Q: What does r²SCAN give for Ti2CoAl5 (P4/mmm) (remark: doubtful)?
A: The volume per atom is 14.7 Å³ per atom.

Experiment gives C12H20CoN2O12 (C2/m) at ambient pressure a volume of 9.18 Å³/atom (293 K, diffraction).
Task: estimate the r²SCAN+rVV10 result for C₁₂H₂₀CoN₂O₁₂ (C2/m) (P = 1.5 GPa).
Answer: volume per atom 8.4 Å³ per atom

Task: estimate the r²SCAN result for Ti2Mo8AlNi (P-1).
Answer: volume per atom 15.2 Å³ per atom

Task: estimate the MACE-MPA-0 (machine-learned potential) result for Pt2SnGeSe2 (P21).
Answer: volume per atom 20.1 Å³ per atom

Task: estimate the PET-OMat-S (machine-learned potential) result for Hf₃Ni₃Ge₂Si (P-62m).
Answer: volume per atom 15.2 Å³ per atom

Q: What does PBEsol give for Cd₃ZnS₂Te₂ (R3m)?
A: The volume per atom is 27.7 Å³ per atom.

Task: estimate the r²SCAN+rVV10 result for CSe₂ (carbon diselenide) (Cmce).
Answer: volume per atom 28.3 Å³ per atom

In the lab, unstrained UCoGa5 (P4/mmm) shows a volume of 17.21 Å³/atom (diffraction).
Task: estimate the LDA result for UCoGa₅ (P4/mmm) (+0.5% equibiaxial strain in (001)).
Answer: volume per atom 16.1 Å³ per atom